## ScTi4N5 in Immm
r²SCAN results
volume: 9.8 Å3/atom

## AgFeMo2O8 in C2/c
r²SCAN+rVV10 results
volume: 14.2 Å3/atom

## Y8Sc23CrO48 in P2
r²SCAN results
volume: 12.6 Å3/atom

## Li6PbBi in P4/mmm
r²SCAN+rVV10 results
volume: 18.4 Å3/atom

## Ba3Hg2O in Cmcm
r²SCAN+rVV10 results
volume: 33.9 Å3/atom

## MnPt4Zn3 in P4/mmm
r²SCAN results
volume: 14.3 Å3/atom

## LiFeTiO4 in Imma
r²SCANh results
volume: 10.4 Å3/atom

## NdB3O6 in C2/c
r²SCAN results
volume: 10.1 Å3/atom
experimental value: volume 10.18 Å³/atom (diffraction)

## LiBiSn3Te5 in R3m
r²SCAN+rVV10 results
volume: 31.1 Å3/atom

## Mn3GaC in Pm-3m
r²SCAN results
volume: 12.6 Å3/atom
experimental value: volume 11.83 Å³/atom (diffraction)

## CaSnAs2 in I-42d
HSEsol results
volume: 28.7 Å3/atom

## LiGaGe2Se6 in Cc
r²SCAN results
volume: 27.2 Å3/atom

## ordered Rb1.75NaLi0.25CeF6 in P1
r²SCAN+U results
volume: 18.3 Å3/atom

## Pb7BiZr8O24 in P1
B3LYP results
volume: 15.1 Å3/atom

## Y16Si31P in Fmm2
r²SCAN results
volume: 19.3 Å3/atom

## Bi2SiO5 (bismuth metasilicate) in Cmcm
r²SCAN results
volume: 13.8 Å3/atom